Computed values

## Sc2Se2S (Fddd, orthorhombic), light: lamp, lifetime: 1, gap: HSE06, bands: semilocal
AMSET (on r²SCAN's bands) results
electron mobility (μ_e) of the cell's absorber: 60.8 cm²/(V s)
hole mobility in the cell: 60.8 cm²/(V s)

## Bi8Se3 (R-3m, rhombohedral)
r²SCAN+rVV10 results
net magnetic moment μ: 0.00 μB per atom

## BaB2S4 (Cc)
the RPA on formation and cohesion (on r²SCAN's orbitals) results
ACFDT-RPA formation energy: -1.19 eV per atom
RPA cohesive energy: 4.60 eV per atom

## BaSeF (Cmce, orthorhombic)
r²SCAN+rVV10 results
formation energy: -2.92 eV per atom

## Fe2W (P6_3/mmc, hexagonal), (10-11) surface
r²SCAN results
surface energy γ: 2.90 J/m2

## Zr3TaGa2N2 (P3m1)
PBEsol+DMFT at 600 K with a fixed double counting, paramagnetic results
calculated paramagnetic-phase band gap from dynamical mean-field theory: 0.0 eV
mass enhancement m*/m from DFT+DMFT: 1.03
Sommerfeld coefficient γ per formula unit from DMFT: 8.4 mJ/(mol K²)
largest DMFT instantaneous on-site magnetic moment (z component): 1.65 Bohr magnetons
maximum persistent local magnetic moment along one axis in the paramagnetic state (DMFT): 0.10 Bohr magnetons

## ordered Mg0.8Hg0.2O (C2/m, monoclinic)
derived from DFT (r²SCAN) results
starting DFT (r2SCAN) gap for G0W0: 1.95 eV

## Ti5Ga3 (I4/mcm)
r²SCAN results
K_0: 119 GPa

## β-zinc diphosphide
HSE06 results
calculated energy band gap: 1.44 eV
measured: band gap = 1.6 eV (a direct gap, at an unstated temperature, from exciton absorption spectra)

## CuAs2O6 (C2/m, monoclinic)
r²SCAN+U+rVV10 results
shear modulus: 51 GPa
E: 139 GPa

## Co3Si (P63/mmc), (0001) surface, no spin
PBEsol results
WF: 5.04 eV

## Fe6NbGe6 (P6/mmm, hexagonal), (10-11) surface
r²SCAN results
surface energy γ: 1.36 J/m2

## MoVF6 (C2/m, monoclinic)
r²SCAN results
mass density: 3.85 g/cm^3
E_compound − E_competing phases: 10 meV per atom
atomisation energy per atom: 4.87 eV per atom

## V2PdN (P63/mmc)
r²SCAN results
volume per atom: 11.5 Å3/atom

## ThB2C (R-3m)
r²SCAN results
K_0: 185 GPa

## monoclinic sodium yttrium chloride (P2_1/c, monoclinic)
r²SCAN results
calculated energy band gap: 5.77 eV